How well do first-principles methods describe monoclinic UMo5O16?

Volume
- calculated, r2SCAN+U: 13.34 Å³/atom
- measured: 13.36 Å³/atom (293 K, diffraction)